{"formula": "Zn2Mg4S3Se3", "sg": "P3m1, no. 156", "case": "constrained to the Cd4Zn2S3Se3 lattice", "xc": "DFT-PBEsol", "average nearest-neighbour interatomic distance [Å]": 2.483, "mean bond length between the Mg site and its 4 nearest neighbours [Å]": 2.538}
{"formula": "WPdNi2", "sg": "I-4m2", "xc": "DFT (r2SCAN)", "average DOS within approximately ±0.2 eV of the Fermi level [states/eV per atom]": 0.602, "average Fermi velocity [10⁵ m/s]": 3.608}
{"formula": "GaScZnSe3Te", "sg": "P1, no. 1", "case": "constrained to the ZnAlGaSe3Te lattice", "xc": "DFT-PBEsol", "remark": "without LO-TO splitting", "maximum zone-center phonon frequency (no LO-TO splitting) [1/cm]": 302}
{"formula": "HfAuAl", "sg": "F-43m", "xc": "LAK", "theoretical energy gap [eV]": 0.9}
{"formula": "AlAg", "sg": "I4_1/amd, no. 141", "xc": "DFT-PBEsol", "basal-plane ρe-ph at 300 K [uOhm cm]": 8.783, "c-axis resistivity due to electron-phonon scattering at 300 K [uOhm cm]": 10.88, "electron-phonon coupling constant λ": 0.482, "electron mean free path at 300 K [nm]": 9.471}
{"formula": "rutile SnO2", "sg": "P4_2/mnm, no. 136", "case": "-1.2% equibiaxial strain in (100)", "xc": "r²SCAN0", "theoretical energy gap [eV]": 4.5, "expt.": "unstrained SnO2 (rutile, P42/mnm): band gap = 3.5 eV"}
{"formula": "WAlO4", "sg": "Cmmm", "xc": "DFT (r2SCAN)", "cell volume per atom [A^3/atom]": 10, "expt.": "WAlO4 (C2/m): volume = 9.78 Å³/atom (diffraction)"}
{"formula": "Na2RbOCl", "sg": "P4/mbm, no. 127", "xc": "MACE-MPA-0+D3(BJ) (machine-learned potential)", "remark": "doubtful", "Debye temperature (elastic) [K]": 343.5}
{"formula": "TiP-type ZrAs", "sg": "P63/mmc", "case": "at 5 GPa", "xc": "DFT (r2SCAN)", "resistivity ρ at 300 K [uOhm cm]": 32, "expt.": "ZrAs (P63/mmc) at ambient pressure: resistivity = 393 μΩ cm (powder, 300 K, four-lead)"}
{"formula": "PtCo2FeN", "sg": "P4/mmm, no. 123", "xc": "rVV10", "average DOS within approximately ±0.2 eV of the Fermi level [states/eV per atom]": 0.839, "degree of spin polarisation around EF [%]": -62.82, "largest local spin magnetic moment μ_spin [Bohr magnetons]": 2.674}
{"formula": "L10 PdNi", "sg": "P4/mmm, no. 123", "xc": "DFT-PBEsol", "remark": "doubtful", "average DOS within approximately ±0.4 eV of the Fermi level [states/eV per atom]": 1.592, "degree of spin polarisation around EF [%]": -48.10, "highest Gamma-point phonon wavenumber of the calculated cell [1/cm]": 229.8, "largest local spin magnetic moment μ_spin [Bohr magnetons]": 0.782}
{"formula": "ordered CsNa0.5Li0.5Te0.25Se0.75", "sg": "Fmm2, no. 42", "case": "at a pressure of 1.5 GPa", "xc": "hybrid DFT (HSE06)", "a-axis lattice constant [Å]": 9.689, "lattice parameter b [Å]": 9.754, "lattice constant c [Å]": 15.87, "ρ [g/cc]": 4.235, "average nearest-neighbour interatomic distance [Å]": 3.078, "smallest first-neighbour distance of selenium [Å]": 2.763}